Simulation summary

## wurtzite ZnO (P63mc), -2% uniaxial strain along [0001]
DFT-PBE results
remark: without LO-TO splitting
highest Γ-point phonon frequency: 514 cm⁻¹
experimental value: ZnO (P63mc): highest zone-centre phonon 552 cm⁻¹ (the silent B1 mode, at 10 K, by inelastic neutron scattering, on a single crystal)

## wurtzite magnesium oxide, +1.6% [11-20] uniaxial strain
DFT-PBEsol results
remark: without LO-TO splitting
highest Γ-point phonon frequency: 533 cm⁻¹
experimental value: unstrained MgO (rocksalt, Fm-3m): highest zone-centre phonon 401 cm⁻¹ (powder, IR absorption)

## intermetallic TaNbCo3Ga (P-6m2)
PET-OMat-S (machine-learned potential) results
remark: without LO-TO splitting
highest Γ-point phonon frequency: 361 cm⁻¹

## cubic SrF2 (Fm-3m), +1% biaxial strain in the (110) plane
DFT-PBEsol results
remark: without LO-TO splitting
highest Γ-point phonon frequency: 282 cm⁻¹
experimental value: unstrained SrF2 (fluorite, Fm-3m): highest zone-centre phonon 383 cm⁻¹ (300 K)